Within PBEsol, ScRe<sub>3</sub>OsSi<sub>2</sub> [Amm2] is found to have a volume per atom of 15.2 Å3/atom.

Within HSE06, Rb<sub>3</sub>AuPb<sub>4</sub> [Pmmn] is found to have a calculated smallest direct band-gap energy E<sub>g</sub>,dir of 0.77 eV.

Experimentally, FeMoO4 (β (MnMoO4 type, monoclinic), C2/m) has a density of 4.368 g/cm³ (X-ray density). FeMoO4 [I4/mmm] was studied in r²SCAN+U, where its calculated density equals 4.92 g/cm³, its energy relative to competing phases equals 192 meV per atom and its density of states at the Fermi level equals 0.16 per eV per atom.

Zr<sub>3</sub>N<sub>4</sub> [P4/mmm] was studied in r2SCAN, where its formation enthalpy equals -1.56 eV atom⁻¹.

BaBeSi<sub>2</sub>Te<sub>6</sub> [P1] was studied in r2SCAN, where its calculated density equals 4.95 g/cm³, its energy relative to competing phases equals 21 meV per atom and its atomization energy per atom equals 3.44 eV atom⁻¹.

AgBaO<sub>3</sub> [Pm-3m] was studied in r2SCAN, where its calculated density equals 6.94 g/cm³, its energy relative to competing phases equals 168 meV per atom, its atomization energy per atom equals 3.90 eV atom⁻¹ and its density of states at the Fermi level equals 0.60 per eV per atom.

Within Slack's formula on r²SCAN+rVV10's elastic constants, KBaGaTe<sub>5</sub> [I4/mcm] is found to have a κ<sub>L</sub> (Slack, 300 K) of 1.3 W/(m·K).

kesterite-type Cu<sub>2</sub>ZnGeSe<sub>4</sub> was studied in r²SCAN+rVV10, where its B<sub>0</sub> equals 71 GPa.

Within r2SCAN, Y2CoGa8 [P4/mmm] is found to have a volume per atom of 17.7 Å3/atom.

POI<sub>3</sub> [R3m] was studied in HSE06, where its calculated smallest direct band-gap energy E<sub>g</sub>,dir equals 2.53 eV.

Within r²SCAN+D4, C4O2N4S2 [P-1] is found to have a volume per atom of 14.3 Å3/atom.

Within PBE, V<sub>2</sub>FeB<sub>6</sub> [R-3m] is found to have a calculated density of 5.27 g/cm³, an energy relative to competing phases of 38 meV per atom, an atomization energy per atom of 6.47 eV atom⁻¹ and a density of states at the Fermi level of 0.39 per eV per atom.

Experiment gives BaFe2S3 (Cmcm) a volume of 21.70 Å³/atom (diffraction). Within r2SCAN, BaFe<sub>2</sub>S<sub>3</sub> [Amm2] is found to have a volume per atom of 22.4 Å3/atom.

PrBe<sub>2</sub>Si<sub>2</sub> [I4/mmm] was studied in PBE, where its calculated density equals 4.52 g/cm³, its energy relative to competing phases equals 48 meV per atom and its density of states at the Fermi level equals 0.38 per eV per atom.

Th8UP [I4/mmm] was studied in r2SCAN, where its calculated density equals 11.03 g/cm³, its energy relative to competing phases equals 264 meV per atom, its atomization energy per atom equals 5.72 eV atom⁻¹ and its density of states at the Fermi level equals 1.17 per eV per atom.

Within r2SCAN, Na<sub>2</sub>CdH<sub>4</sub> [Ama2] is found to have a calculated bandgap energy of 3.76 eV.